Simulation summary

formula, symmetry, system, functional, remark, result, expt.
Ti3Ag3Au, Cmcm, -, DFT-r2SCAN, doubtful, formation energy from the elements -0.13 eV atom⁻¹, -
ZnSnSb2, I-42d, -, GAM, -, single-crystal elastic constant C44 26.92 GPa; ν (Hill average) 0.231; polycrystalline longitudinal sound velocity 3.463 km/s; shear sound speed (polycrystalline) 2.047 km/s; Debye temperature derived from elastic moduli 207.1 K, "longitudinal speed of sound = 4.03 km/s (corrected for porosity, at room temperature, by ultrasonic pulse echo, on a sintered polycrystal of 85% density), transverse speed of sound = 2.302 km/s (polycrystal, 295 K, ultrasonic pulse echo), Debye temperature = 243 K (polycrystal, from elastic constants, from pulse-echo speeds of sound extrapolated to zero porosity)"
GdVO4, I41/amd, "Si substitutional on O, x_Si = 4.17%", DFT-HSE06, -, calculated gap between the highest occupied and lowest unoccupied levels 1.401 eV; total magnetization of the cell 44 μB; max. atomic spin moment ms 6.953 μB, -
PtNiCu2, I4/mmm, "Fe substitutional on Ni, 1-in-8 replacement", DFT-r2SCAN, doubtful, electronic density of states near the Fermi level (within about 0.4 eV) 0.975 states/eV per atom; spin polarization near the Fermi level -21.73 %; total magnetization of the cell 5.493 μB; max. atomic spin moment ms 3.425 μB, -
Be25As2Te27, Imm2, pair arrangement: intermediate, DFT-PBEsol, doubtful, pair interaction energy (negative = attractive) -0.179 eV, -
SrCaO2, P4/mmm, "(110) surface, 12.4 Å film", DFT-r2SCAN, -, ionization energy 3.78 eV, -
RbGeO6I, P312, "neutral missing O atom, 27-atom supercell", DFT-HSE06, -, calculated largest gap near EF 3.652 eV; calculated gap between the highest occupied and lowest unoccupied levels 3.652 eV, -
(10-10) MoPd5 surface, P-62m, slab thickness = 8.3 Å, N12, doubtful: it includes the strain energy of another functional's geometry, surface energy 1.86 J/m^2, -
Ti4Ir2Co4NiPtAl4, I-42m, -, DFT-r2SCAN, "doubtful: the average over energy may be far from the value at the Fermi level itself, and can even change the other way", electronic density of states near the Fermi level (within about 0.4 eV) 0.331 states/eV per atom; spin polarization near the Fermi level 71.05 %, -
Y5Ru2Au, Fmmm, "Pd substitutional on Au, 1-in-4 replacement", optB86b-vdW, -, electronic density of states near the Fermi level (within about 0.4 eV) 0.811 states/eV per atom, -
(10-10) LaRuZn surface, P-62m, slab thickness = 18.0 Å, r2SCAN+rVV10+SOC, -, calculated band gap 0.00 eV, -
(100) CaLa2As2 surface, P4/mbm, slab thickness = 12.0 Å, DFT-r2SCAN, -, electronic density of states near the Fermi level (within about 0.2 eV) 0.542 states/eV per atom, -
Ru2Sn3Pb, Fmm2, -, BLYP, -, cell volume per atom 22.6 Å³ per atom, -
(100) Cd3Zn2S3Se2 surface, Imm2, slab thickness = 6.0 Å, DFT (LDA), doubtful: it includes the strain energy of another functional's geometry, surface energy 0.53 J/m^2, -
Ti2NbZn, I4/mmm, -, DFT-PBEsol, -, electronic density of states near the Fermi level (within about 0.2 eV) 1.064 states/eV per atom; avg. Fermi velocity vF 2.772 10⁵ m/s; Hill-averaged shear modulus GH 49.67 GPa; Young's modulus (Voigt–Reuss–Hill average) 132.8 GPa; single-crystal elastic constant C11 176.2 GPa; single-crystal elastic constant C12 135.3 GPa, -
SrB2S4, Cc, "N substitutional on S (site 2 of 4), 1-in-24 replacement", DFT-PBEsol, -, total magnetization of the cell 1 μB, -
ZrCo2As2, P4/nmm, "(100) surface, 7.9 Å film", DFT-PBEsol, -, electronic density of states near the Fermi level (within about 0.2 eV) 0.847 states/eV per atom; spin polarization near the Fermi level -2.79 %; max. atomic spin moment ms 0.206 μB, -
InGaAlN3, Cc, -, MACE-MPA-0 (machine-learned potential), -, Hill-averaged shear modulus GH 86.89 GPa; Young's modulus (Voigt–Reuss–Hill average) 219.9 GPa; ν (Hill average) 0.266; Vickers hardness HV from an empirical formula 13.12 GPa, -
BaN3Cl, P21/m, "(010) surface, 6.7 Å film", DFT-HSE06, -, ionization energy 6.33 eV, -
(100) WRh3 surface, Pmmn, slab thickness = 4.3 Å, DFT-r2SCAN, -, electronic density of states near the Fermi level (within about 0.2 eV) 1.282 states/eV per atom, -
Ca3Au2Ga7, C2/m, "Y substitutional on Ca (16-fold site), 1-in-9 replacement", DFT-PBEsol, -, electronic density of states near the Fermi level (within about 0.4 eV) 0.355 states/eV per atom, -
SnWMoS6, Cm, "nanosheet, 2-layer", rev-vdW-DF2, -, CBM effective mass 1.51 m_0, -
TiCoGe, -, "slab cut parallel to the (10-10) plane, thickness ≈ 10 Å, indices referred to the ordered cell", DFT (LDA), -, calculated band gap 0.00 eV, -
VWCr2, Fm-3m, "neutral Cr vacancy, 32-atom cell", OFR2, -, electronic density of states near the Fermi level (within about 0.4 eV) 0.719 states/eV per atom, -